Simulation summary

HfZrSiGeO8 (No. 82), +1.12% [110]/[001] shear strain by PBE0@PBE → calculated minimum direct band gap 7.036 eV
SnSiO4 (No. 65), uniaxially strained by +0.5% along [100] by GW (G₀W₀@LDA) → calculated minimum direct band gap 3.789 eV
indium monotelluride (InTe) (No. 160), under biaxial strain of +1.2% in the (0001) plane by PBE+D3(BJ) (remark: doubtful: the gap is so narrow that the bands may be crossed or inverted) → calculated minimum direct band gap 0.117 eV [experiment: unstrained InTe (tetragonal TlSe-type, I4/mcm): band gap = 0.4 eV (77 K, scanning tunnelling spectroscopy)]
SiSn (No. 186) by HSE06@PBE → calculated minimum direct band gap 0.947 eV
AlGa2Sb3 (No. 156) by GW (G₀W₀@PBE) → calculated minimum direct band gap 0.695 eV
TiSn3O8 (No. 47) by LDA → calculated minimum direct band gap 0.898 eV
InAl3Sb4 (Pmm2) by PBEsol → calculated minimum direct band gap 0.656 eV
Ba2ZrSnO6 (P4/mmm), -1.5% biaxial strain in the (100) plane by r2SCAN → calculated minimum direct band gap 3.501 eV [experiment: unstrained BaZr0.5Sn0.5O3 (alloy, Pm-3m): band gap = 4.2 eV (UV-vis diffuse reflectance at room temperature)]
Pb2TiSnO6 (No. 25), in the Ba2TiSnO6 lattice by HSE06 → calculated minimum direct band gap 2.966 eV
HZO (HfZrO4) (No. 115), under biaxial strain of -2.25% in the (001) plane by GW (G₀W₀@PBE) → calculated minimum direct band gap 6.084 eV
Ge2Si (No. 44) by GFN1-xTB (tight binding) → calculated minimum direct band gap 0.690 eV
germanium selenide (GeSe), 2D form, in-plane strain: +1.5%, biaxial by HSE06 → calculated minimum direct band gap 1.671 eV
CdZn2O3 (I-4m2), +1.5% biaxial strain in the (001) plane by PBEsol (remark: doubtful: the gap is so narrow that the bands may be crossed or inverted) → calculated minimum direct band gap 0.109 eV
Cd4SeTe3 (No. 25), under biaxial strain of -1.5% in the (100) plane by HSE06@PBE → calculated minimum direct band gap 1.227 eV
BaCaF4 (No. 166), in the SrCaF4 lattice by r2SCAN → calculated minimum direct band gap 7.595 eV
ScInO3 (R32), +3% biaxial strain in the (0001) plane, other dimensions held by LDA → calculated minimum direct band gap 2.573 eV